Formula; Space group; Case; measured; Theory; Remark; Result
zinc blende ZnSe; -; -1.5% biaxial strain parallel to (001); unstrained ZnSe (zincblende, F-43m): band gap 2.7 eV (298 K); GW (G₀W₀@PBEsol); -; calculated energy band gap 2.07 eV
monoclinic InGa3AlSbAs4; No. 8; -; -; HSE06@PBE; -; calculated Eg^dir 0.788 eV
tetragonal Mn4SeTe3; No. 99; -1% biaxial strain parallel to (001); -; DFT-PBE; -; magnetic moment per atom 0.00 μB per atom
orthorhombic NbWCP; No. 51; -; -; DFT-PBEsol; -; density of electronic states g(E) within roughly 0.2 eV on either side of the Fermi level 0.493 states/eV per atom
RbAgF3; Pm-3m; +1% uniaxial strain along [111]; unstrained RbAgF3 (tetragonal distorted perovskite, I4/mcm): highest zone-centre phonon 477 cm⁻¹ (powder, 300 K, Raman); SevenNet-0 (machine-learned potential); without LO-TO splitting; maximum zone-center phonon frequency (no LO-TO splitting) 328 cm⁻¹
cubic Ag2CoSn; No. 216; -; -; DFT-PBEsol; -; E_f 0.18 eV atom⁻¹
tetragonal ScAg2; No. 139; uniaxial strain ∥ [110]: +1%; -; DFT-PBE; without LO-TO splitting; maximum zone-center phonon frequency (no LO-TO splitting) 203 cm⁻¹
monoclinic Hf3Si3N8; No. 5; -; -; DFT-r2SCAN; doubtful; harmonic mean of the directional hole effective masses 3.549 mₑ
tetragonal SrHfSb2Te2; No. 99; -; -; DFT-PBE; -; E_f -0.73 eV atom⁻¹
hexagonal Ni4MgGe; No. 187; -; -; WC; -; E_f -0.16 eV atom⁻¹
rhombohedral Pb4SeTe3; No. 160; -; -; PET-OMAD-S (machine-learned potential); -; average volume per atom 41.6 Å³ per atom
trigonal W4S7Se; No. 156; 2 GPa; -; GFN1-xTB (tight binding); -; average volume per atom 16.7 Å³ per atom
orthorhombic CoAgSn2; No. 31; -; -; DFT-r2SCAN; -; average volume per atom 19.6 Å³ per atom
cubic SnSi3Ge4; No. 215; -2.25% biaxial strain parallel to (111); -; GW (G₀W₀@PBE); -; calculated Eg^dir 0.427 eV
monoclinic Sc2Si2O7; No. 11; -; Sc2Si2O7 (C2/m): refractive index 1.754 (at 589 nm, least principal value); DFT-PBEsol; -; "lowest ω_opt(Γ) (< 0 if imaginary) 142.5 cm⁻¹; orientationally averaged electronic relative permittivity εr,∞ 3.783; orientationally averaged refractive index in the long-wavelength limit 1.945"
cubic Na3SbSe4; I-43m; +2% biaxial strain in the (001) plane, other dimensions held; -; MACE-MPA-0 (machine-learned potential); -; "strain energy Es 3.257 meV atom⁻¹; avg. in-plane stress (+ = tension) 0.902 GPa"